In3Te4 (Fd-3m) by MACE-MPA-0 (machine-learned potential) -> bulk modulus 39 GPa
AsSbSe₃ (Pnma) by DFT (LDA) -> energy of formation -0.15 eV/atom
FeNi₂O₃ (P3̄m1) by DFT (PBE) -> volume 9.7 Å³/atom
CuPdAgIn (F4̄3m) by DFT (PBE) -> density of states at the Fermi level 0.340 states/eV per atom, mean Fermi velocity 10.85 10⁵ m/s
Sn₂Ge₃Se₂Te₃ (Cm), (001) plane strained biaxially by -1.5% by DFT (PBEsol) -> volume 26.0 Å³/atom
Hf₂ZrTi₃H₆ (Pm), +2.4% uniaxial deformation along [001] by SCAN -> density of states within about 0.4 eV of the Fermi level 0.524 states/eV per atom
K₂TaNbO₆ (R3m), (0001) plane strained biaxially by -2.25% by DFT (r2SCAN) (remark: doubtful) -> hole mass (harmonic mean over directions) 1.427 m_e
FeCo₂CSn (P4/mmm) by DFT (PBE) -> volume 11.5 Å³/atom
GePH₆F, two-dimensional (2D) nanosheet by PBE+D3 -> calculated band gap 4.73 eV
LaIrGe₃ (I4mm), at 6 gigapascals by DFT (PBE) -> density of states within about 0.2 eV of the Fermi level 0.311 states/eV per atom
Cs₂O (R3̄m), +1.5% uniaxial deformation along [11̄00] by DFT (PBE) -> lowest optical phonon at the zone centre (negative if imaginary) 46.71 cm⁻¹
K2NiF4-type Sr₂SnO₄ (I4/mmm), (001) plane strained biaxially by -0.75% by DFT (PBE) -> calculated smallest direct gap 2.983 eV; vs experiment: unstrained Sr2SnO4 (Cmce): optical gap = 4.6 eV (roughly, at an unstated temperature, by optical absorption)